First-principles data

HSE run on titanium(III) phosphide (TiP) (I4_1md, no. 109) finished: calculated band gap Eg = 0.00 eV
HSE run on PbFe4As10O22 (P-1), +1% biaxial strain in the (001) plane, other dimensions held (remark: not the ground state) finished: calculated band gap Eg = 2.46 eV
HSE run on CV2 (P-3m1, no. 164) finished: calculated band gap Eg = 0.00 eV [expt.: VC0.5 (alloy, orthorhombic, Pbcn): band gap 0 eV (a metal, no gap)]
HSE run on BeZn3Te4 (P-4m2, no. 115) finished: calculated band gap Eg = 2.62 eV
r²SCAN run on VCoSi (Pnma, no. 62), [100], [010] shear strain component = +5.4% finished: calculated band gap Eg = 0.00 eV
GW (G0W0@r2SCAN) run on Na2CaBr4 (I4/mmm) finished: calculated band gap Eg = 5.76 eV
r2SCAN+D3(BJ) run on NbMoN2 (P-6m2, no. 187) finished: calculated band gap Eg = 0.00 eV
rev-vdW-DF2 run on VCrPt2 (P4/mmm, no. 123) finished: calculated band gap Eg = 0.00 eV
sX-LDA run on La3CuPbS7 (P6_3, no. 173) finished: calculated band gap Eg = 1.68 eV
HSE run on Mg2CuAlS4 (I-42m, no. 121), at the lattice parameters of Mg2CuAlSe4 finished: calculated band gap Eg = 2.81 eV
AM05 run on ZrW3Si2 (Fmm2, no. 42) finished: calculated band gap Eg = 0.00 eV
r2SCAN-L run on Mo3IrN (Pm-3m, no. 221) finished: calculated band gap Eg = 0.00 eV
HSE12 run on CsRb2Au3Sb2 (R-3m) finished: calculated band gap Eg = 1.84 eV
M06-SX run on MnPdSeS3 (Cm, no. 8), uniaxially strained by +0.8% along [010] finished: calculated band gap Eg = 0.00 eV
HSE run on WP4 (C2/c) finished: calculated band gap Eg = 0.00 eV
LDA run on L12 Fe3Ga, parallel (FM) spin order finished: calculated band gap Eg = 0.00 eV
M06-SX run on BaSe2Te (P-421m) finished: calculated band gap Eg = 2.23 eV
LDA run on AgCdAlTe3 (Cm, no. 8), under biaxial strain of +1.6% in the (001) plane finished: calculated band gap Eg = 0.34 eV
HLE17 run on rock-salt cadmium(II) sulfide (Fm-3m, no. 225), under biaxial strain of -1.5% in the (110) plane finished: calculated band gap Eg = 1.15 eV [expt.: unstrained CdS (hexagonal, P63mc): band gap 2.42 eV]
r2SCAN+D3(BJ) run on CH6BF4N3 (R3m, no. 160), 2 GPa finished: calculated band gap Eg = 6.20 eV [expt.: CH6BF4N3 (R3m) at ambient pressure: optical gap 6.42 eV (UV transmission cut-off edge)]
HSE06+D3(BJ) run on C14H16N2Te6 (P-1, no. 2), 4 GPa finished: calculated band gap Eg = 0.64 eV
LDA run on Cu2Ge3 (P63/mmc) finished: calculated band gap Eg = 0.00 eV
TPSSh run on RbAg3S2 (C2/m, no. 12) finished: calculated band gap Eg = 0.98 eV
HSE run on Ti10TaNb (C2/m), +2.4% biaxial strain in the (001) plane finished: calculated band gap Eg = 0.00 eV
GGA-PBEsol run on Hf4TiC5 (R-3m) finished: calculated band gap Eg = 0.00 eV
HSE run on RuMn (P4/mmm, no. 123) (remark: doubtful: it relaxed to a cell whose proportions differ from the given one's by over 8%) finished: calculated band gap Eg = 0.00 eV
r²SCAN run on LiNbO3-type ZnSnO3 (R3c), +1.5% biaxial strain in the (11-20) plane finished: calculated band gap Eg = 1.78 eV [expt.: unstrained ZnSnO3 (R3c): band gap 3.4 eV]
GLLB-SC run on tin(IV) hydride (SnH4) (I-43m, no. 217) finished: calculated band gap Eg = 9.44 eV
GGA-PBEsol run on Ni2AgSn6 (C2/m, no. 12), under biaxial strain of +1.5% in the (001) plane finished: calculated band gap Eg = 0.00 eV
HSE run on NaP3O8 (C2/m, no. 12), uniaxial ε_[001] = -3%, ε⊥ = 0 finished: calculated band gap Eg = 6.83 eV
HLE17 run on C13H16Ru (P2_12_12_1, no. 19), 8 GPa finished: calculated band gap Eg = 3.26 eV
HISS run on Nb5WCo4 (P4/mmm, no. 123), uniaxial ε_[001] = +1.5%, ε⊥ = 0 finished: calculated band gap Eg = 0.00 eV